First-principles data

Calculations on La₅Pb₃Se [#193] with optB88-vdW yield an electronic DOS in a window of about ±0.4 eV centered on the Fermi energy of 0.741 states/eV per atom.

With DFT-r2SCAN, we obtain for the (10-10) surface of Mg6La2Ge3 [P-62m] (14.2 Å film) a surface energy σ of 1.01 J m-2.

Calculations on the (112̄0) AlNbCN surface [#156] (4.8 Å film) with DFT-PBEsol yield a work function φ of 3.63 eV.

With PBEsol+DMFT, we obtain for Pd substituting for Bi in Ba2BiTaO6 [C2/m] (1 in 4) a largest long-lived d-shell local moment in the paramagnetic state of 0.785 μB and a largest instantaneous d-shell magnetic moment of 1.213 μB.

With DFT-r2SCAN, we obtain for a neutral Ta vacancy (VTa) in TaRuCo [#194] (36-atom cell) an electronic DOS in a window of about ±0.4 eV centered on the Fermi energy of 0.767 states/eV per atom, a spin polarisation near the Fermi level of -21.77 %, a M_tot per cell of 6.973 μB and a maximum site-projected spin moment of 1.631 μB.

With r²SCAN+SOC, we obtain for the (100) Sr₂PtZn surface [#11] (5.8 Å film) an electronic DOS in a window of about ±0.2 eV centered on the Fermi energy of 0.550 states/eV per atom.

With optB88-vdW, we obtain for the (112̄0) YPt₂Al surface [#166] (4.3 Å film) (remark: doubtful) an electronic DOS in a window of about ±0.2 eV centered on the Fermi energy of 0.303 states/eV per atom.

With HSE06+D3, we obtain for a sheet of SnSe2 [R-3m] (2 layers) a valence band maximum below the vacuum level of 6.55 eV.

Calculations on neutral O in an interstitial position (Oᵢ) in CrPt₃ [#139] (32-atom cell) with PBEsol+DMFT yield a largest long-lived d-shell local moment in the paramagnetic state of 3.118 μB and a largest instantaneous d-shell magnetic moment of 3.458 μB.

Calculations on δ-Pd₂Al₃ with AM05 yield an electronic DOS in a window of about ±0.4 eV centered on the Fermi energy of 0.242 states/eV per atom.

Calculations on Hf₄Zr₄CN [#12] with DFT-HSE06 yield an electronic DOS in a window of about ±0.4 eV centered on the Fermi energy of 0.633 states/eV per atom and a mixing enthalpy with respect to P3̄m1 Hf₂Zr₂N and P3̄m1 Hf₂Zr₂C of -9.140 meV per atom.

Calculations on Mg₃Y₂Au₂ [#65] with PET-OMat-S (machine-learned potential) yield a formation enthalpy of -0.49 eV per atom.

With DFT-HSE06, we obtain for a neutral Zn vacancy (next to 4 Se) in CdZn3S2Se2 [P-4m2] (32-atom cell, from the pure elements) (remark: doubtful: it includes the strain energy of another functional's geometry) a defect formation energy of 4.53 eV.

Calculations on the (100) NbMoN surface [#129] (10.8 Å film) with DFT-HSE06 (remark: doubtful: it includes the strain energy of another functional's geometry) yield a surface energy σ of 3.33 J m-2.

Calculations on a neutral O interstitial in LaPdAl11 [P-1] (26-atom cell, from the pure elements) with MACE-MPA-0 (machine-learned potential) yield a defect formation energy of -4.18 eV.

With r²SCAN+SOC, we obtain for Ta3W [R-3m] an electronic DOS in a window of about ±0.2 eV centered on the Fermi energy of 1.032 states/eV per atom and an average vF of 5.623 10⁵ m/s.

Calculations on Mg₂Pd₂In₃ [#12] with OFR2 (remark: doubtful: it includes the strain energy of another functional's geometry) yield a formation enthalpy of -0.43 eV per atom.

Calculations on the (110) surface of CsO [Cmce] (15.9 Å film) with PET-OMAD-S (machine-learned potential) yield a surface energy σ of 0.22 J m-2.

With DFT-HSE06, we obtain for Ga-site Cd (CdGa) (site 2 of 3) in ordered In₀.₅Ga₀.₅N [#6] (1 in 6) a calculated maximum bandgap in the neighbourhood of the Fermi energy of 0.907 eV and a calculated energy of the lowest unoccupied state relative to the highest occupied state of 0.000 eV. In experiments on In0.5Ga0.5N (alloy, wurtzite, P63mc), the band gap is 1.75 eV (film, 295 K, optical absorption).

Calculations on a neutral Ti vacancy (site 2 of 3) in Ti5TaN6 [C2/m] (36-atom cell) with DFT-r2SCAN yield an electronic DOS in a window of about ±0.4 eV centered on the Fermi energy of 0.381 states/eV per atom.

Calculations on the (100) KNaCdSnS₄ surface [#82] (17.4 Å film) with r²SCAN+rVV10 yield a conduction band minimum below the vacuum level of 4.03 eV.

With r²SCAN+rVV10, we obtain for W-site Mo (MoW) in NbW₃CN₃ [#187] (1 in 9) an energy of substitution of -0.36 eV.

With DFT-r2SCAN, we obtain for the (100) MoRu surface [#5] (3.5 Å film) a work function φ of 4.32 eV.

With r²SCAN+rVV10, we obtain for Fe-site Pt (PtFe) in FeNi₆Ge [#123] (1 in 4) (remark: doubtful: it includes the strain energy of another functional's geometry) an energy of substitution of 0.68 eV.